Simulation summary

DFT (r2SCAN) predicts that LiCa<sub>2</sub>FeN<sub>2</sub> in I-42m, No. 121 has an average volume per atom of 15.6 Å³ per atom.
DFT (r2SCAN) gives La<sub>3</sub>NbSn<sub>2</sub>Sb<sub>3</sub> in P6<sub>3</sub>/mcm, No. 193 an average volume per atom of 27.9 Å³ per atom.
DFT (r2SCAN) gives Pt<sub>3</sub>Ge in I4/mcm, No. 140 an average volume per atom of 15.3 Å³ per atom.
DFT (r2SCAN) predicts that CsNaNiP<sub>2</sub> in Cmcm, No. 63 has an average volume per atom of 23.9 Å³ per atom.
r²SCAN+U predicts that CePO<sub>4</sub> (cerium orthophosphate) in C2/m, No. 12 has an average volume per atom of 13.3 Å³ per atom. As measured, CePO4 (P21/c) has a volume of 12.37 Å³/atom (diffraction).
DFT (r2SCAN) gives Tl<sub>3</sub>PO<sub>4</sub> (thallium(I) orthophosphate) in P6<sub>3</sub>, No. 173 an average volume per atom of 20.0 Å³ per atom.
DFT (r2SCAN) gives Li<sub>4</sub>CoNiN<sub>2</sub> in P6/mmm, No. 191 an average volume per atom of 10.8 Å³ per atom.
DFT (r2SCAN) predicts that Sr<sub>2</sub>BiO<sub>2</sub>(AsO<sub>4</sub>) in Cmc2<sub>1</sub>, No. 36 has an average volume per atom of 16.6 Å³ per atom.
DFT (r2SCAN) gives tetragonal Mn3Ge in I4/mmm an average volume per atom of 12.8 Å³ per atom.
DFT (r2SCAN) predicts that Cs<sub>2</sub>AuSn in P-42m, No. 111 has an average volume per atom of 44.5 Å³ per atom.
DFT (PBE) predicts that KAuF<sub>4</sub> (potassium tetrafluoroaurate(III)) in I4/mcm, No. 140 has an average volume per atom of 18.6 Å³ per atom. In the lab, it shows a volume of 17.01 Å³/atom (diffraction).
DFT (r2SCAN) gives Mo<sub>3</sub>Mn<sub>4</sub>Al in R-3m, No. 166 an average volume per atom of 14.4 Å³ per atom.
DFT (r2SCAN) predicts that Mn<sub>5</sub>Ge<sub>2</sub>Si in Cmcm, No. 63 has an average volume per atom of 13.5 Å³ per atom.
r²SCAN+D4 gives AuTe₂Br in Cmcm, #63 an average volume per atom of 28.7 Å³ per atom.
DFT (r2SCAN) gives Rh<sub>2</sub>IrPtAl<sub>4</sub> in P4/mmm, No. 123 an average volume per atom of 13.6 Å³ per atom.
DFT (PBE) predicts that Cs<sub>2</sub>SiS<sub>3</sub> in C2/m, No. 12 has an average volume per atom of 35.1 Å³ per atom.
DFT (PBE) gives Th<sub>2</sub>OsTe<sub>2</sub> in P-3m1, No. 164 an average volume per atom of 34.4 Å³ per atom.
DFT (r2SCAN) gives chalcopyrite TlAgSe<sub>2</sub> an average volume per atom of 29.3 Å³ per atom. Experiment gives TlAgSe2 (P-31m) a volume of 28.01 Å³/atom (diffraction).
r²SCAN+rVV10 predicts that Ca(OH)<sub>2</sub>·H<sub>2</sub>O in Pm, No. 6 has an average volume per atom of 8.5 Å³ per atom.
r²SCAN+rVV10 predicts that Pb<sub>2</sub>Sb<sub>2</sub>Te<sub>5</sub> in P-3m1, No. 164 has an average volume per atom of 33.4 Å³ per atom.
r²SCAN+rVV10 gives Mg<sub>2</sub>CdP<sub>2</sub> in P-3m1, No. 164 an average volume per atom of 20.0 Å³ per atom.
r²SCAN+rVV10 predicts that CO<sub>2</sub> (carbon dioxide) in Cmce, No. 64 has an average volume per atom of 13.5 Å³ per atom. In experiments on CO2 (Pa-3), the volume is 14.82 Å³/atom (150 K, diffraction).
DFT (r2SCAN) predicts that CsPt<sub>3</sub>Bi in Cmcm, No. 63 has an average volume per atom of 28.6 Å³ per atom.
DFT (r2SCAN) predicts that CaYON in P4/mmm has an average volume per atom of 14.3 Å³ per atom.
r²SCAN+rVV10 predicts that HfTiN2Cl2 in P2/c has an average volume per atom of 17.9 Å³ per atom.
DFT (r2SCAN) predicts that LiNdO<sub>2</sub> in P3m1, No. 156 has an average volume per atom of 14.8 Å³ per atom.
DFT (r2SCAN) predicts that SrHgSe<sub>2</sub> in R-3m, No. 166 has an average volume per atom of 38.6 Å³ per atom.
r²SCAN+rVV10 predicts that KNb(AsO<sub>4</sub>)<sub>2</sub> in C2/c, No. 15 has an average volume per atom of 15.4 Å³ per atom.
HSEsol gives Li2AuSb in F-43m an average volume per atom of 17.0 Å³ per atom. Experiment gives Li2AuSb (F-43m) a volume of 16.71 Å³/atom (diffraction).
optB86b-vdW predicts that Tm(OH)<sub>3</sub> (thulium(III) hydroxide) in P6<sub>3</sub>/m, No. 176 has an average volume per atom of 8.2 Å³ per atom.
r²SCAN+U predicts that Mg<sub>2</sub>Mo<sub>3</sub>O<sub>8</sub> in P6<sub>3</sub>mc, No. 186 has an average volume per atom of 11.0 Å³ per atom. In the lab, it shows a volume of 10.93 Å³/atom (293 K, diffraction).
r²SCAN+U gives Pb<sub>2</sub>Mn<sub>7</sub>O<sub>9</sub> in Immm, No. 71 an average volume per atom of 12.8 Å³ per atom.